orthorhombic RbCa(N₃)₂Br (#65) was studied in HSE06, where its computed electronic band gap equals 4.9 eV.
YHPo (P-6m2) was studied in HSE06, where its formation enthalpy equals -1.1 eV atom⁻¹.
Within r²SCAN+rVV10, Pb2InCl5 (I4/mcm) is found to have a formation enthalpy of -1.3 eV atom⁻¹.
monoclinic LiHgBS₃ (#9) was studied in r²SCAN+rVV10, where its formation enthalpy equals -0.7 eV atom⁻¹.
Within r2SCAN, monoclinic MgNiP₂ (#14) is found to have a theoretical density of 3.60 g cm⁻³ and a crystal binding energy relative to isolated atoms of 3.73 eV atom⁻¹.
Within r2SCAN, tetragonal SrCa₂O₂(O₂) (#139) is found to have a V/N of 14 A^3/atom.
As measured, PbF2 (Fm-3m) has a highest zone-centre phonon of 257 cm⁻¹ (300 K, Raman scattering). Within r2SCAN, β-PbF₂ is found to have a highest zone-centre vibrational wavenumber excluding the longitudinal-optical (LO) shift of 250 cm^-1, a dominant Raman peak position (120–400 cm⁻¹ window) of 250 cm^-1, a Raman efficiency of the most intense line between 120 and 400 cm⁻¹ of 77.6 10⁻⁹ per cm and steradian, a total Raman efficiency S_tot in the 120–400 cm⁻¹ window without LO lines of 77.6 10⁻⁹ per cm and steradian and a fraction of the full spectrum's integrated Raman intensity due to the strongest line from 120 to 400 cm⁻¹ of 100 %.
rhombohedral LiSbTe₂ (#166) was studied in DD-RSH-CAM with spin-orbit coupling, where its computed electronic band gap equals 0.8 eV.
Within r²SCAN+rVV10, double perovskite Ba₂CdTeO₆ is found to have a magnetic moment per atom of 0.0 μ_B/atom.
BiSI (C2/m) was studied in a calculation of effective masses (r²SCAN on r²SCAN+D3's structure, without spin-orbit coupling), where its smallest principal effective mass of holes equals 0.73 m₀, its maximum eigenvalue of the hole effective-mass tensor equals 4.31 m₀, its hole DOS mass equals 5.54 m₀, its energy separation to the next band at the valence band maximum equals 0.32 eV and its minimum splitting between the top two valence bands near the VBM equals 0.00 eV.
Within isotropic Eliashberg theory in PBEsol, Li2RhSn (F-43m) is found to have an isotropic Eliashberg Tc of 0.1 K.
Within r²SCAN+rVV10, HgICl (Pmc21) is found to have a V/N of 33 A^3/atom.
Within r2SCAN, HfMoSi (P-62m) is found to have a maximum local magnetic moment of 0.39 Bohr magnetons, a spontaneous magnetization of 0.14 T, a modulus of the electron spin polarization P(EF) of 29 % and an energetic preference for ferromagnetism over the lowest-lying alternative ordering of 6.8 meV per magnetic atom.
Within r²SCAN, harmonic, orthorhombic IrSbS (#29) (element: Sb) is found to have a square root of the one-axis MSD of antimony atoms at 298 K calculated with the r²SCAN functional of 0.056 angstrom.
Within HSE06, rhombohedral ZnCN₂ (#160) is found to have a computed minimum direct energy gap of 4.68 eV.
cubic Y₃MgN (#221) was studied in anisotropic Eliashberg theory in PBEsol, where its superconducting critical temperature Tc (anisotropic Migdal–Eliashberg) equals 0.0 K.
NaInPb6 (P-6m2) was studied in linear response in r²SCAN, where its electron-phonon mass enhancement parameter λ at the r2SCAN level equals 1.44.
tetragonal Hg₂SeBr₂ (#119) was studied in a calculation of effective masses (r²SCAN on HSE06+D3's structure, without spin-orbit coupling), where its mean hole effective mass mh* equals 0.86 m₀, its DOS effective mass of electrons mde equals 0.14 m₀, its electron effective mass in the lightest direction equals 0.13 m₀, its effective electron mass mn* in the direction of largest mass equals 0.19 m₀, its energy separation to the next conduction band at the CBM equals 2.87 eV and its hole DOS mass equals 1.68 m₀.
monoclinic CsSbO₂ (#15) was studied in r2SCAN, where its electronic dielectric permittivity εel (r2SCAN meta-GGA) equals 3.30.
Within PBEsol, rhombohedral RbSc₃Bi₂Te₂ (#166) is found to have a theoretical density of 6.27 g cm⁻³ and a N(EF) of 0.19 per eV per atom.
cubic Tl₃AlF₆ (#225) was studied in HSE06, where its magnetic moment per atom equals 0.0 μ_B/atom.
K2Ta2NiAs4 (C222) was studied in r²SCAN+rVV10, where its V/N equals 24 A^3/atom.
RbAu (Pm-3m) was studied in G0W0@r²SCAN (with r²SCAN's spin-orbit coupling added), where its computed Eg^dir (G0W0+SOC) equals 2.33 eV and its computed direct QP gap minus fundamental QP gap (G_0W_0, SOC included) equals 1.02 eV.
Within r²SCAN+rVV10, Cs2IrInH6 (Fm-3m) is found to have a formation enthalpy of -0.3 eV atom⁻¹.
tetragonal Cs₂PdAuCl₅ (#123) was studied in LDA, where its magnetic moment per atom equals 0.0 μ_B/atom.
triclinic KCO₃ (#2) was studied in r2SCAN, where its computed electronic band gap equals 4.9 eV.
tetragonal Li₂MgH₄ (#139) was studied in a fit to the RPA's screening (on r²SCAN's bands), where its range-separation parameter μ equals 1.15 Å⁻¹.
Within HSE06, hexagonal BaLaO(BO₃) (#187) is found to have a computed minimum direct energy gap of 4.53 eV.
tetragonal Ba₂RhO₄ (#139) was studied in PBEsol, where its theoretical density equals 7.07 g cm⁻³ and its N(EF) equals 0.60 per eV per atom.
orthorhombic LaInSb₂ (#63) was studied in PBEsol, where its resistivity of a square wire of width 8 nm at 300 K equals 28.8 micro-ohm cm.
Within r2SCAN, PbBeGeO4 (I-4) is found to have a computed minimum direct energy gap of 4.27 eV.
tetragonal BaPt₂Zn₂ (#139) was studied in PBEsol, where its theoretical density equals 10.75 g cm⁻³ and its N(EF) equals 0.39 per eV per atom.